Computed values

We ran HSE on INiO6Rb [#149] (at 4.5 GPa) and found that its computed smallest valence-to-conduction band gap at the same k-point is 3.327 eV and its optical transition energy (median) is 6.862 eV.

When CaHMgP [#166] (biaxial ε∥ = +1%, (0001) plane) is calculated with DD-PBE0, the computed smallest valence-to-conduction band gap at the same k-point is 3.196 eV.

We ran TASK on Hf2S5SeSn [#156] (+3% biaxial (0001) strain at constant perpendicular cell length) and found that its computed smallest valence-to-conduction band gap at the same k-point is 2.330 eV.

When Hg3Cd3SSe5 [P3m1] is calculated with HSE, the computed smallest valence-to-conduction band gap at the same k-point is 0.546 eV.

When C4H12Ag2N4O8Pt [P21/c] (at 1.5 GPa) is calculated with r2SCAN+D3(BJ), the computed smallest valence-to-conduction band gap at the same k-point is 1.466 eV.

We ran mBJ on ilmenite O3SnZn (-2% [0001] uniaxial strain) and found that its computed smallest valence-to-conduction band gap at the same k-point is 3.402 eV. Experiment gives unstrained O3SnZn (R-3) an optical gap of 3.7 eV (at an unstated temperature, by optical absorption).

When orthorhombic O5V2 [#59] is calculated with AM05, the computed smallest valence-to-conduction band gap at the same k-point is 1.993 eV. In the lab, it shows a smallest direct gap of 2.3 eV (powder, diffuse reflectance).

When KLaSeTe [#160] (same cell size and shape as LaTlSeTe) is calculated with TPSS, the computed smallest valence-to-conduction band gap at the same k-point is 2.272 eV.